First-principles data

[r²SCAN] rhodium aluminide (P63/mmc, no. 194): E_form = -0.8 eV/atom; vs observed: RhAl (Pm-3m): formation enthalpy = -212.7 kJ/mol (powder, direct synthesis calorimetry)